First-principles data

1. BaCF [C2/m]: DFT-r2SCAN shear modulus 13.3 GPa, Young's modulus 36.6 GPa, Poisson ratio 0.37, density 4.33 g/cm³, hydrostatic bulk modulus 46.9 GPa, universal anisotropy index 6.7
2. SnPbS2 [Pmc2_1]: r²SCAN+rVV10 mean electron mass 0.24 m_e
3. Sr4PtAu3 [Pmm2]: DFT-r2SCAN absorption of a small sphere in water (400 to 700 nm) 24 μm²/μm³, absorption of a small sphere in water (700 to 1350 nm) 12 μm²/μm³
4. AcLaLi2Si2 [P-3m1]: DFT-r2SCAN volume 24 Å³/atom
5. MoCaO4 [I4_1/amd]: DFT-r2SCAN gap slope with pressure -0.6 meV/GPa, computed gap slope with log volume 0.05 eV, computed least direct gap slope with log volume 0.05 eV, hydrostatic bulk modulus 79.7 GPa; vs measured: MoCaO4 (powellite (scheelite type), I41/a): bulk modulus = 81.5 GPa (K' fixed at 4, high-pressure X-ray diffraction)
6. CdHgK2F6 [P2_1/c]: DFT-r2SCAN field gradient Vzz (K) -1.13 ×10²¹ V/m², field gradient's asymmetry (K) 0.09, quadrupole coupling size (K) 1.65 MHz, highest NQR line (K) 0.827 MHz, field gradient Vzz (Cd) -0.76 ×10²¹ V/m², field gradient's asymmetry (Cd) 0.93
7. Fe3Sb4O6F6 [R3m]: r²SCAN+U largest spin moment within a sphere 3.48 μB
8. BiAu2Pd [Pmmn]: DFT-r2SCAN resistivity times mean free path along worst axis 22.2 ×10⁻¹⁶ Ω m²
9. Ni2LaSi2 [I4/mmm]: DFT-r2SCAN mean interband ε2 from 800 to 2500 nm 21
10. Ru4Ho3Si12 [Cmce]: DFT-r2SCAN (remark: 4f levels left out) computed band gap 0.0 eV
11. CdCe2Na3S6 [C2/m]: DFT-HSE06 sizes of the largest moments within atomic spheres (Ce) 0.62 μB
12. Sr2Ga7Si [P-4m2]: DFT-r2SCAN colour CIELAB (L*) 81, colour CIELAB (a*) 1, colour CIELAB (b*) -2, colour CIELAB (C*) 3
13. TiLiSi2O6 clinopyroxene [C2/c]: r²SCAN+U shear modulus 64.6 GPa, Young's modulus 165 GPa, Poisson ratio 0.28, density 3.21 g/cm³, hydrostatic bulk modulus 120 GPa, universal anisotropy index 0.52
14. PdSc2La [P4/mmm]: DFT-r2SCAN unscreened plasma energy of free electrons 3.51 eV, least unscreened plasma energy over polarisations 1.93 eV, lowest plasmon 11.12 eV, plasmonic quality −ε1/ε2 at 633 nm 0.29, sunlight absorbed by an opaque piece 36 %, daylight through a 10 nm film 24 %
15. Cs3ReF8 [P63mc]: DFT-r2SCAN mean Bader charge (Cs) 0.93 e, mean Bader charge (Re) 2.91 e, mean Bader charge (F) -0.71 e
16. Ir2NiV [P4/mmm]: DFT-r2SCAN reflectance (450 nm) 68 %, reflectance (550 nm) 71 %, reflectance (633 nm) 69 %, reflectance (650 nm) 69 %
17. InZr3Hf4 [Immm]: DFT-r2SCAN electrons per atom (filled shells, Hf 5d) 3.0, band centre from the Fermi level (filled shells, Hf 5d) -1.50 eV, electrons per atom (filled shells, Zr 4d) 3.1, band centre from the Fermi level (filled shells, Zr 4d) -1.47 eV, electrons per atom (filled shells, In 5s) 1.1, band centre from the Fermi level (filled shells, In 5s) -6.25 eV
18. MnP3O9 [P-1]: r²SCAN+U volume 12 Å³/atom; vs measured: MnP3O9 (Pccn): volume = 12.66 Å³/atom (diffraction)
19. Y4N3S [R-3m]: DFT-r2SCAN field gradient Vzz (S) 2.35 ×10²¹ V/m², field gradient's asymmetry (S) 0.00, quadrupole coupling size (S) 3.94 MHz, highest NQR line (S) 1.97 MHz
20. YbOs2Si2 [I4/mmm]: DFT-r2SCAN mean Bader basin volume (Yb) 14.8 Å³, mean Bader basin volume (Os) 21.9 Å³, mean Bader basin volume (Si) 12.3 Å³
21. C7H6S5 [P-1]: r²SCAN+rVV10 nearest neighbours (C–H) 1.09 Å, nearest neighbours (C–C) 1.35 Å, nearest neighbours (C–S) 1.65 Å
22. Cu7Se2S2 [Cmmm]: DFT-r2SCAN field gradient Vzz (Se) 4.84 ×10²¹ V/m², field gradient's asymmetry (Se) 0.49, field gradient Vzz (S) 2.79 ×10²¹ V/m², field gradient's asymmetry (S) 0.96, quadrupole coupling size (S) 4.69 MHz, highest NQR line (S) 2.68 MHz
23. SnSrSiO5 [C2/c]: DFT-r2SCAN hole mass (at 15° from a) 1.1 m_e, hole mass (at 15° from the normal to the ab plane) 3.8 m_e, hole mass (along b) 27 m_e
24. HfCrSi2 [Pbam]: DFT-r2SCAN states at the Fermi level 0.41 per eV per atom
25. Hf2GeP [P6_3/mmc]: DFT-r2SCAN mean interband ε2 from 800 to 2500 nm 14
26. CH7F5N6O2S [P-1]: r²SCAN+rVV10 bulk modulus 18 GPa
27. Al2GaRbCl8 [R-3]: r²SCAN+rVV10 shifted to the HSE06 gap refractive index at 589 nm (across c) 1.75, refractive index at 589 nm (along c) 1.74
28. Sn2Ca3S7 [Pbam]: r²SCAN + SOC valence spin splitting 0.00 meV, valence spin splitting coefficient α 0.00 eV Å, conduction spin splitting 0.00 meV, conduction spin splitting coefficient α 0.00 eV Å
29. Cu2MgCaP2 [P-3m1]: DFT-r2SCAN bulk over shear modulus 1.82, longitudinal sound speed 5.93 km/s, transverse sound speed 3.34 km/s, mean sound speed 3.71 km/s, Debye temperature 433 K, minimum lattice thermal conductivity 1.1 W/(m K)
30. C10H11F4N3O6 [C2]: r²SCAN+rVV10 shifted to the HSE06 gap refractive index at long wavelengths 1.60, electronic permittivity 2.57, refractive index at 589 nm 1.62, birefringence at long wavelengths 0.075, birefringence at 589 nm 0.080, Abbe number 50
31. Al3Au2NiHf3 [P-62m]: DFT-r2SCAN colour CIELAB (L*) 78, colour CIELAB (a*) -1, colour CIELAB (b*) 3, colour CIELAB (C*) 3
32. GaSm3 [Pm-3m]: DFT-r2SCAN nearest neighbours (Sm–Ga) 3.38 Å, nearest neighbours (Sm–Sm) 3.38 Å